Q: What does r2SCAN meta-GGA give for BaMnOsO6 (P-31c) (remark: doubtful)?
A: The volume is 14.4 Å³/atom.

Task: estimate the PET-OMat-S (machine-learned potential) result for MgHg2S3 (Imm2).
Answer: volume 25.6 Å³/atom

Task: estimate the HSE06 hybrid DFT result for SiGeS4 (I-4) (-1% equibiaxial strain in (100)).
Answer: volume 23.1 Å³/atom

Task: estimate the DFT (PBEsol) result for C15 ScCo2.
Answer: volume 13.0 Å³/atom
Measurements on it find a volume of 13.63 Å³/atom (diffraction).

Q: What does PET-OMat-S (machine-learned potential) give for NpB12 (Fm-3m)?
A: The volume is 8.0 Å³/atom.

Task: estimate the r²SCAN+SOC result for AgInSb (I4mm).
Answer: volume 23.7 Å³/atom

Task: estimate the PET-OMAD-S (machine-learned potential) result for Cu9In2Ge (P4/mmm) (-1% equibiaxial strain in (110)).
Answer: volume 13.0 Å³/atom

Q: What does MACE-MPA-0 (machine-learned potential) give for MgZrO3 (R-3c)?
A: The volume is 12.5 Å³/atom.

Task: estimate the DFT (PBEsol) result for InB3N4 (Amm2) (+0.75% biaxial strain in the (010) plane).
Answer: volume 9.8 Å³/atom

Task: estimate the r2SCAN meta-GGA result for Sc3NiZn2 (P-3m1) (at 12 GPa).
Answer: volume 15.8 Å³/atom

Task: estimate the HSE06 hybrid DFT result for ScTiHfN (P-3m1).
Answer: volume 16.0 Å³/atom

Task: estimate the DFT (PBEsol) result for SnGe8Si3 (P3m1).
Answer: volume 22.9 Å³/atom

Task: estimate the r2SCAN meta-GGA result for CsRbLi2Br4 (Imm2).
Answer: volume 32.9 Å³/atom

Task: estimate the HSE06 hybrid DFT result for Ba2Y2O4IBr (P4mm).
Answer: volume 23.5 Å³/atom

Task: estimate the DFT-LDA result for Be4FeGe (F-43m).
Answer: volume 8.5 Å³/atom

Q: What does PET-OMat-S (machine-learned potential) give for WRu2Pt (Amm2) (-2% equibiaxial strain in (001))?
A: The volume is 14.5 Å³/atom.